[r²SCAN] D022 tantalum trialuminide (space group No. 139): cell volume per atom = 15.6 Å³ per atom [expt.: volume 15.75 Å³/atom (293 K, diffraction)]
[PBEsol] Hf2Ge (space group I4/mcm): cell volume per atom = 18.8 Å³ per atom
[MS2] B2 RuZr (space group No. 221): cell volume per atom = 17.1 Å³ per atom [expt.: volume 17.16 Å³/atom (diffraction)]
[Tersoff (force field)] carborundum (space group No. 156): cell volume per atom = 10.1 Å³ per atom [expt.: SiC (51-layer polytype, R3m): volume 10.34 Å³/atom (diffraction)]
[PBEsol] antifluorite dipotassium telluride: cell volume per atom = 43.8 Å³ per atom [expt.: volume 46.50 Å³/atom (diffraction)]
[r²SCAN] AlCoCuTi (space group No. 99): cell volume per atom = 12.8 Å³ per atom
[PBE] B6MoNb2 (space group No. 166): cell volume per atom = 9.1 Å³ per atom
[Stillinger-Weber (force field)] cubic zinc monosulfide, under an applied pressure of 7.5 GPa: cell volume per atom = 18.6 Å³ per atom [expt.: ZnS (F-43m) at ambient pressure: volume 19.09 Å³/atom (diffraction)]
[optB86b-vdW] Al5NbTaTi (space group No. 123): cell volume per atom = 16.2 Å³ per atom
[PBEsol] beta-cristobalite-type germanium(IV) oxide (space group No. 122): cell volume per atom = 16.1 Å³ per atom [expt.: GeO2 (P42/mnm): volume 9.26 Å³/atom (diffraction)]
[PBEsol] dimagnesium plumbide (space group No. 225): cell volume per atom = 26.5 Å³ per atom [expt.: volume 26.38 Å³/atom (293 K, diffraction)]
[PET-MAD-S 1.6+D3(BJ) (machine-learned potential)] rock-salt CaO (space group Fm-3m), -0.8% uniaxial strain along [111]: cell volume per atom = 13.6 Å³ per atom [expt.: unstrained CaO (Fm-3m): volume 13.95 Å³/atom (298 K, diffraction)]
[non-SCC DFTB (tight binding)] BN (space group F-43m), -1% uniaxial strain along [110]: cell volume per atom = 6.3 Å³ per atom [expt.: unstrained BN (F-43m): volume 5.91 Å³/atom (diffraction)]
[PBE+SOC] rock-salt hafnium(IV) carbide: cell volume per atom = 12.5 Å³ per atom
[r²SCAN] AlHfN3Zr (space group No. 107): cell volume per atom = 10.9 Å³ per atom
[PBEsol] Ge2Rh2Sr (space group No. 139): cell volume per atom = 18.6 Å³ per atom
[revPBE+D3(BJ)] rock-salt calcium monoselenide (space group No. 225), under an applied pressure of 1.5 GPa: cell volume per atom = 24.6 Å³ per atom
[CHGNet 0.3.0+D3(BJ) (machine-learned potential)] SrMg2N2 (space group P-3m1): cell volume per atom = 14.1 Å³ per atom
[PET-OMAD-S (machine-learned potential)] C2HfTi (space group No. 123): cell volume per atom = 11.2 Å³ per atom
[PBEsol] B31 nickel monosilicide: cell volume per atom = 11.8 Å³ per atom [expt.: volume 12.10 Å³/atom (diffraction)]
[PBEsol] NaCl-type barium monosulfide, -1% equibiaxial strain in (001): cell volume per atom = 31.4 Å³ per atom [expt.: unstrained BaS (Fm-3m): volume 32.58 Å³/atom (diffraction)]
[PBEsol] GaInN2 (space group No. 115): cell volume per atom = 13.3 Å³ per atom
[LDA] VCr3 (space group Fm-3m): cell volume per atom = 11.2 Å³ per atom
[PBE] CaMgS2 (space group P4/mmm): cell volume per atom = 20.9 Å³ per atom
[PET-OMAD-S (machine-learned potential)] AlIn3P4 (space group No. 115): cell volume per atom = 24.0 Å³ per atom
[PET-MAD-S 1.6+D3(BJ) (machine-learned potential)] layered LiO2Rh: cell volume per atom = 9.2 Å³ per atom
[PET-MAD-S 1.6 (machine-learned potential)] CuPt-ordered AlInP2: cell volume per atom = 23.0 Å³ per atom
[SCAN] α-germanium(II) telluride (space group No. 160), under an applied pressure of 2 GPa: cell volume per atom = 25.3 Å³ per atom [expt.: GeTe (Fm-3m) at ambient pressure: volume 26.81 Å³/atom (diffraction)]
[LDA] cubic FeSbV, under an applied pressure of 4 GPa: cell volume per atom = 15.0 Å³ per atom
[PBE] PtAgCu2 (space group I-4m2): cell volume per atom = 14.4 Å³ per atom
[PBEsol] 1T-lithium titanium disulfide, -0.8% equibiaxial strain in (11-20): cell volume per atom = 15.1 Å³ per atom [expt.: unstrained LiTiS2 (P-3m1): volume 16.03 Å³/atom (diffraction)]
[PET-OMAD-S (machine-learned potential)] B2 CuPd (space group No. 221), +1.5% equibiaxial strain in (110): cell volume per atom = 13.2 Å³ per atom [expt.: unstrained CuPd (Pm-3m): volume 13.34 Å³/atom (diffraction)]